Computed values

Crystal; Symmetry; System; Functional; Remark; Result; experimental value
N3VZr2; No. 164; -; MACE-MPA-0 (machine-learned potential); -; "Hill shear modulus 112.6 GPa; Hill-averaged Young's modulus 291.3 GPa; elastic constant C11 393.4 GPa; elastic constant C12 151.5 GPa; elastic constant C13 168.0 GPa; elastic constant C33 356.8 GPa"; -
Cu2PtW; No. 123; in the unit cell of WMo2Pt; PBEsol; -; computed band-gap energy 0.00 eV; -
ordered SrTe0.25Se0.75; No. 221; -; PBEsol; -; effective mass of electrons 0.36 m_0; -
hexagonal close-packed Lu; -; (0001)-plane biaxial strain: +1%; PBEsol; without LO-TO splitting; highest-frequency Γ mode without LO–TO splitting 128 cm-1; -
CTiW; No. 65; -; LDA; -; computed band-gap energy 0.00 eV; -
ordered MgTe0.5Se0.5; No. 8; -; GLLB-SC; -; hole effective mass mh* harmonically averaged over directions 0.683 m_0; -
rock-salt CaSe; -; under 4 GPa; PBE0@PBE; -; computed lowest direct band-gap energy E_dir 4.700 eV; CaSe (Fm-3m) at ambient pressure: smallest direct gap 4.9 eV
cooperite (PtS); -; +3% uniaxial deformation along [001]; LDA; -; volume per atom 18.0 Å³ per atom; unstrained PtS (P42/mmc): volume 18.36 Å³/atom (diffraction)
GeSi3; P-4m2; +3.6% biaxial strain in the (110) plane; PBE; -; "energy relative to the unstrained structure 24.77 meV/atom; average in-plane normal stress (+ tensile, − compressive) 4.919 GPa"; -
WTiN; Pmn21; on the lattice of ZrTiN; PBEsol; -; "electronic DOS in a window of about ±0.2 eV centered on the Fermi energy 0.673 states/eV per atom; free-carrier plasma energy averaged over all directions 3.631 eV; ⟨ρλ⟩ (orientational average) 13.40 10⁻¹⁶ Ω m²"; -
CCdSe3; No. 167; -; PBE; -; computed band-gap energy 0.28 eV; -
N4VW3; No. 187; -; PBEsol; -; "elastic constant C33 795.3 GPa; elastic constant C44 163.9 GPa; Poisson's ratio νH in the Hill approximation 0.271; longitudinal wave speed cL in a polycrystal 6.888 km/s; transverse acoustic velocity vT in polycrystalline form 3.858 km/s; θD from elastic constants 600.3 K"; -
ordered Nb0.5Ta0.5Ru; No. 225; -; LDA; without LO-TO splitting; highest-frequency Γ mode without LO–TO splitting 147 cm-1; -
SrCaCd4P4; C2/m; -; PBEsol; -; volume per atom 22.5 Å³ per atom; -
Cu2Sn; No. 139; -; PBE; -; E_f 0.08 eV per atom; -
defect chalcopyrite Ga2HgS4; -; -; r2SCAN+D3(BJ); -; volume per atom 22.6 Å³ per atom; volume 22.21 Å³/atom (diffraction)